DFT results

LaY5Al2O12 [Cm] / DFT-r2SCAN / mean electron mass 0.57 electron masses
ordered Mg0.5Zn0.5O [Pm], +1% isotropic strain within the (010) plane / DFT-PBE / mean electron mass 0.26 electron masses
MgSiO3 [C2/m] / RPBE / mean electron mass 0.45 electron masses
InSc3Al2N6 [P3m1] / DFT (LDA) / mean electron mass 0.35 electron masses
defect chalcopyrite CdGa2Se4, +1.5% (110) biaxial strain, out-of-plane dimension fixed / DFT-PBE / mean electron mass 0.14 electron masses [experiment: unstrained CdGa2Se4 (I-4): electron mass = 0.14 m_e (single crystal, 13 K, analysis of measured exciton spectra)]
cubic perovskite SrZrO3 / revTPSS / mean electron mass 0.50 electron masses
Rb2Mg2SbBi [P4mm] / DFT-PBE / mean electron mass 0.09 electron masses
In4TeSeS2, sheet, +2% uniaxial strain in its plane, at right angles to a shortest lattice vector, other dimensions held / DFT-r2SCAN / mean electron mass 0.22 electron masses
InGaO3 [Cm], -2% uniaxial strain parallel to [010] / DFT-PBEsol / mean electron mass 0.18 electron masses
Y3SiN4Br [P-43m], [110]–[001] shear strain: +3% / DFT-PBE (remark: doubtful) / mean electron mass 1.19 electron masses
Sr2HfSnO6 [I4/m], external pressure of 6 GPa / DFT-PBE / mean electron mass 0.39 electron masses
GeMoN2F4 [Amm2] / AM05 (remark: doubtful) / mean electron mass 3.95 electron masses
BaCaLuAsO6 [P42/mmc] / DFT-PBE / mean electron mass 0.38 electron masses
ordered In0.5Ga0.5Te, two-dimensional structure / DFT-PBEsol (remark: doubtful) / mean electron mass 0.12 electron masses
SnTe [P63/mmc] / DFT-PBEsol (remark: doubtful: the gap is so narrow that the bands may be inverted) / mean electron mass 1.15 electron masses
cubic Cs3Sb, -1.2% uniaxial strain parallel to [110] / DFT-PBEsol / mean electron mass 0.17 electron masses
SnPtS2Se2, two-dimensional structure, ε_yy = +2%, other strain components zero, y in-plane and ⊥ shortest lattice vector / DFT-PBEsol / mean electron mass 0.46 electron masses
Ga2Al2PAs3 [Cm] / DFT-PBEsol / mean electron mass 0.09 electron masses
Sb2Se3 [Pnma] / PBE+D3(BJ) (remark: doubtful: the k-points may have missed a band edge, or a crossing of bands) / mean electron mass 0.50 electron masses [experiment: electron mass = 2.2 m_e]
Lu4Ti3O12 [R-3], external pressure of 4 GPa / DFT-PBEsol / mean electron mass 1.31 electron masses
ordered Ba0.5Sr0.5HfO3 [Cmmm] / DFT-PBE / mean electron mass 0.50 electron masses
Cd2Sb2O7 [Fd-3m], +1% uniaxial strain along [001] / DFT-PBEsol (remark: doubtful: the differences between the cells may be largely numerical noise or rounding) / mean electron mass 0.18 electron masses
Sc2GeSiO7 [Cm], +1.6% isotropic strain within the (010) plane / DFT-PBE / mean electron mass 2.50 electron masses
InAlAsP [Pmm2] / DFT-PBEsol (remark: doubtful) / mean electron mass 0.10 electron masses
ordered Mg0.25Cd0.5Zn0.25Te [I-4], +1% isotropic strain within the (001) plane / DFT-PBE / mean electron mass 0.09 electron masses
CsPbIF2 [P4/mmm] / DFT-PBEsol / mean electron mass 0.23 electron masses
CdHgZn3S5 [R3m], -1.6% biaxial strain in the (0001) plane / DFT-PBEsol / mean electron mass 0.12 electron masses
Pb4HgSnS6 [P-3m1] / DFT-PBE / mean electron mass 0.17 electron masses
LaScO3 [Pnma], on the lattice of LaYO3 / DFT-PBE / mean electron mass 1.61 electron masses
Al2TaNbO8 [Cm], -1.5% biaxial strain in the (001) plane / DFT-PBE / mean electron mass 1.47 electron masses
Ga2AlN3 [P3m1], -1.5% uniaxial strain parallel to [11-20] / DFT-PBE / mean electron mass 0.22 electron masses
cubic SrHfO3, external pressure of 9 GPa / DFT-PBE / mean electron mass 0.46 electron masses